Computed values

double perovskite strontium zinc tungstate (space group P21/c), (001) biaxial strain, ε_∥ = +1.5%, ε_⊥ = 0 | mBJ | theoretical E_g (direct): 4.263 eV
K2Sn2Se5 (space group C2/c) | HSE06@PBE | theoretical E_g (direct): 1.709 eV
aluminum vanadate (space group I-4m2) | GW (G₀W₀@PBE) | theoretical E_g (direct): 1.870 eV
Al2AsSb (space group P3m1), +2% uniaxial deformation along [1-100], cell otherwise fixed | PBEsol0 | theoretical E_g (direct): 1.608 eV
MgCdSSe (space group P3m1), +1.5% (11-20) biaxial strain | PW91 | theoretical E_g (direct): 1.143 eV
Sn2Li2O5 (space group Ccc2), +1.5% uniaxial deformation along [010], cell otherwise fixed | PBE+D3(BJ) | theoretical E_g (direct): 2.081 eV
Ba2ScNbO6 (space group P4/mmm) | HSEsol | theoretical E_g (direct): 1.940 eV
SnSrCO (space group P3m1) | rev-vdW-DF2 | theoretical E_g (direct): 0.547 eV
rubidium hexachlorostannate (space group Fm-3m), under 1 GPa pressure | HSE06 | theoretical E_g (direct): 3.725 eV [measured: Rb2SnCl6 (Fm-3m) at ambient pressure: optical gap 4.42 eV (powder, diffuse reflectance)]
TaAlK4Cl12 (space group R-3m), +2.4% (10-10) biaxial strain | AM05 | theoretical E_g (direct): 1.196 eV
θ-alumina, +1.6% uniaxial strain parallel to [010] | GLLB-SC | theoretical E_g (direct): 8.352 eV [measured: unstrained Al2O3 (α (sapphire), R-3c): band gap 8.8 eV]
SnBaS3 (space group P63/mmc) | HSE06+D3(BJ) | theoretical E_g (direct): 1.415 eV